GGA-PBE gives cubic Cl6 Nb1 Zr1 [No. 225] a calculated band gap of 0.00 eV.

HSE06 hybrid DFT predicts that orthorhombic Mo1 Se4 Te4 W3 [No. 25] (-2% uniaxial strain along [001]) has a calculated band gap of 1.16 eV.

GFN1-xTB (tight binding) gives a two-dimensional crystal of TiS₂ (titanium disulfide) a calculated band gap of 0.56 eV.

GGA-PBE gives CoCu [R-3m] (at 10 GPa) a calculated band gap of 0.00 eV.

optB88-vdW predicts that rhombohedral Bi2 Ge1 Te4 [No. 160] has a calculated band gap of 0.39 eV. Experiment gives Bi2 Ge1 Te4 (R-3m) a band gap of 0.23 eV.

BLYP gives hexagonal Ge4 Na2 Ni3 Pd3 [No. 191] (+1% uniaxial strain along [0001]) a calculated band gap of 0.00 eV.

GGA-PBEsol predicts that trigonal Al3 S1 Te2 [No. 164] has a calculated band gap of 0.00 eV.

HSE06 hybrid DFT gives rhombohedral Cd1 Mg1 Te2 [No. 160] (+1.5% biaxial strain in the (0001) plane, other dimensions held) a calculated band gap of 2.06 eV.

GGA-PBE predicts that tetragonal K1 O6 Sn2 Y1 [No. 123] has a calculated band gap of 1.19 eV.

HSE06 hybrid DFT gives trigonal Mg1 O3 Zn2 [No. 156] a calculated band gap of 2.97 eV. As measured, Mg1 O3 Zn2 (alloy, P63mc) has a band gap of 3.99 eV (film, optical transmission).

HSE03 gives In2AlP3 [I-4m2] a calculated band gap of 1.80 eV.

GLLB-SC predicts that tetragonal Mo1 O6 Te1 [No. 127] (at 15 GPa) has a calculated band gap of 2.03 eV.

LAK gives hexagonal Br2 Mo1 P2 W1 [No. 187] a calculated band gap of 0.00 eV.

GGA-PBE predicts that orthorhombic AgTaO₃ (silver tantalate) [No. 63] has a calculated band gap of 1.72 eV.

HSEsol gives a two-dimensional crystal of Hf2 S8 Ti1 Zr1 a calculated band gap of 1.47 eV.

GGA-PBEsol gives rutile TiO2 [P42/mnm] a calculated band gap of 1.81 eV. When TiO2 (P42/mnm) is measured, the band gap is 3.0 eV (rutile, bulk).

r2SCAN meta-GGA predicts that orthorhombic Mo1 Si6 W2 [No. 21] (+1% biaxial strain in the (001) plane, other dimensions held) has a calculated band gap of 0.00 eV.

GGA-PBE gives orthorhombic Ca1 O6 Sr1 Ti2 [No. 25] (+2.25% uniaxial strain along [100], other dimensions held) a calculated band gap of 2.06 eV.

HSE06@PBE predicts that tetragonal Ba1 O2 Sn1 [No. 99] has a calculated band gap of 1.32 eV.

PBE0@PBE gives tetragonal Cd1 Te2 Zn1 [No. 115] a calculated band gap of 2.45 eV.

PW91 predicts that cubic Mg2 S1 Se1 [No. 216] has a calculated band gap of 2.71 eV.

HSE06 hybrid DFT gives trigonal Al1 As2 Ga2 N1 [No. 156] a calculated band gap of 0.00 eV.

GGA-PBEsol predicts that trigonal C1 Cr1 Hf1 [No. 156] (on the lattice of HfMoC) has a calculated band gap of 0.00 eV.

HSE06@PBE gives orthorhombic C5 Si4 Sn1 [No. 44] (-4.5% biaxial strain in the (001) plane) a calculated band gap of 1.16 eV.

GGA-PBEsol predicts that tetragonal As1 Ga1 Pd5 [No. 123] (+1% uniaxial strain along [110]) has a calculated band gap of 0.00 eV.

r2SCAN+rVV10 predicts that CdIn2GeO4 [P-3m1] (on the lattice of CdIn2SnO4) has a calculated band gap of 0.00 eV.

GGA-PBEsol gives D019 Fe₃Ge a calculated band gap of 0.00 eV.

HSE06 hybrid DFT gives K2TaAsO6 [Fm-3m] a calculated band gap of 3.68 eV.

GGA-PBE predicts that ScGaN2 [R-3m] (-0.5% biaxial strain in the (10-10) plane) has a calculated band gap of 1.45 eV.

PBE+D3(BJ) gives MgZnO2 [Pmma] (-2% biaxial strain in the (100) plane) a calculated band gap of 1.74 eV. As measured, Mg0.5Zn0.5O (alloy) has a band gap of 4.5 eV (film, metastable solid solution).

r2SCAN meta-GGA gives tetragonal As1 Bi1 Ga2 [No. 115] (-2.25% biaxial strain in the (110) plane, other dimensions held) a calculated band gap of 0.00 eV.

GGA-PBE gives ZrSiGeC [R3m] a calculated band gap of 0.00 eV.